Calculated properties

## MnFeGa2 (space group I4/mmm)
r2SCAN+rVV10 results
bulk modulus: 126 GPa

## La2PSi (space group Cmcm, #63)
r2SCAN results
volume: 27 Å^3/atom

## AsCu3S2Se2 (100) surface (space group Pmn21, #31)
r2SCAN results
surface energy per unit area: 0.3 J/m2

## LaBiS3 (space group P21/m)
r2SCAN+rVV10 results
r2SCAN phonon thermal conductivity in the a direction at 300 K from Boltzmann transport theory: 1.39 W m-1 K-1
b-axis lattice thermal conductivity at 300 K from the Boltzmann transport equation with r2SCAN: 2.73 W m-1 K-1
c-axis phonon thermal conductivity κ_ph at T = 300 K (Boltzmann transport equation, r²SCAN meta-GGA): 1.86 W m-1 K-1
κ-weighted median phonon MFP (r2SCAN, BTE, 300 K): 19.5 nm
isotopically pure average lattice thermal conductivity at 300 K (r2SCAN, BTE): 1.99 W m-1 K-1
four-phonon scattering fraction for heat-carrying modes at 300 K from the Boltzmann transport equation with r2SCAN: 7.9 %

## MgCd2Te3 (space group Cc), (13-3) surface
r2SCAN results
surface energy per unit area: 0.3 J/m2

## Au3Nb (103) surface (space group P4/mmm, #123)
r2SCAN+rVV10 results
surface energy per unit area: 1.7 J/m2

## zinc blende MgS
r2SCAN+rVV10, Reuss's bound at 300 K results
r2SCAN+rVV10 bulk modulus (Reuss average) at 300 K: 59.6 GPa
measured: MgS (Fm-3m): bulk modulus 78.9 GPa (powder, high-pressure equation of state)

## cubic InP (space group F-43m, #216)
DD-r2SCANH with spin-orbit coupling results
calculated bandgap: 1.5 eV
measured: band gap 1.34 eV (zincblende, 298 K, direct)

## NiRuSe4 (space group P21/c, #14)
r2SCAN results
maximum local magnetic moment: 1.19 μ_B
saturation magnetization: 0.00 T
energy of the lowest non-ferromagnetic order relative to the ferromagnetic state: -78 meV per magnetic atom

## corundum-type Mg4O9Ta2
HSE06 results
largest principal value of the lattice thermal conductivity tensor at 300 K (HSE06, phonon BTE): 7.93 W m-1 K-1

## CuPt2Sr2 (112) surface (space group Immm, #71)
r2SCAN results
surface energy per unit area: 0.8 J/m2

## O'3-NaNiO2 (space group C2/m, #12)
Boltzmann equation in r2SCAN+U results
remark: without scattering by spins
lattice thermal conductivity anisotropy κ_max/κ_min at 300 K (r2SCAN+U): 3.62
lattice thermal conductivity along the least conductive direction at 300 K (r2SCAN+U): 8.35 W m-1 K-1
orientation-averaged phonon thermal conductivity at T = 300 K from r²SCAN+U Boltzmann transport calculations: 17.29 W m-1 K-1